Calculated properties

cubic perovskite CaSnO3
functional: HSE06
theoretical minimum vertical band gap: 4.038 eV

ordered In0.5Al0.5As0.5Sb0.5 (Pmm2, No. 25), +2.4% equibiaxial strain in (001)
functional: PW91
remark: without LO-TO splitting
highest Γ-point phonon frequency: 303 cm-1

ordered Sr0.5Ca0.5Zr0.5Ti0.5O3 (P4/n, No. 85)
functional: WC
remark: doubtful: it includes the strain energy of another functional's geometry
formation enthalpy: -3.4 eV atom⁻¹

HfVSi4 (Amm2, No. 38)
functional: PET-OMAD-S (machine-learned potential)
remark: without LO-TO splitting
highest Γ-point phonon frequency: 455 cm-1

ordered Hf0.5Zr0.25Ti0.25N (Cm, No. 8)
functional: PET-OMAD-S (machine-learned potential)
GH: 143.3 GPa
Young's modulus (Voigt–Reuss–Hill average): 358.3 GPa
Poisson's ratio νH in the Hill approximation: 0.250
polycrystalline longitudinal sound velocity: 6.427 km/s
polycrystalline transverse sound velocity: 3.708 km/s
elastic Debye temperature θD: 551.2 K

AgCrS2 (R3m, No. 160)
functional: HSEsol
maximum atom-resolved spin moment: 2.779 Bohr magnetons
experimental value: ordered moment 2.66 μB (for Cr, 1.5 K, neutron powder diffraction)

YLuSi2O7 (C2, No. 5), under uniaxial strain of +2% in the [001] direction
functional: PBE
direction-averaged hole mass mh (harmonic mean): 2.886 m0
E(ε) − E(0): 2.059 meV/atom
applied uniaxial stress (σ > 0 for tension): 2.565 GPa

MnFe3 (P4/mmm, No. 123)
functional: r²SCAN
remark: doubtful
formation enthalpy: 0.1 eV atom⁻¹